First-principles data

crystal, symmetry, functional, volume per atom [Å3/atom], lab value
InSiSe₃, #148, r²SCAN+rVV10, 25.0, -
Cs3AgAu3, Cmcm, r²SCAN+rVV10, 33.1, -
Si2B2O7, Pmn21, r²SCAN, 11.2, -
SeOF₂, #29, r²SCAN+D4, 15.7, volume = 16.44 Å³/atom (diffraction)
NiAs-type MgTe, P63/mmc, r²SCAN+rVV10, 26.0, MgTe (P63mc): volume = 33.00 Å³/atom (diffraction)
HfV₂O₇, #205, r²SCAN+U+rVV10, 17.3, volume = 16.77 Å³/atom (diffraction)
ordered ZnGa₀.₅Al₀.₅, #160, r²SCAN+rVV10, 15.3, -
Fe₅O₇, #216, r²SCAN+U, 13.1, -
K₂PtS₂, #71, r²SCAN+rVV10, 23.6, volume = 23.82 Å³/atom (diffraction)
NaNbO₃, #160, r²SCAN, 12.5, NaNbO3 (Pbcm): volume = 11.88 Å³/atom (diffraction)
LiNi2Be, Fm-3m, GGA-PBEsol, 9.3, -
CuSi₂BAs₄, #121, r²SCAN, 18.6, -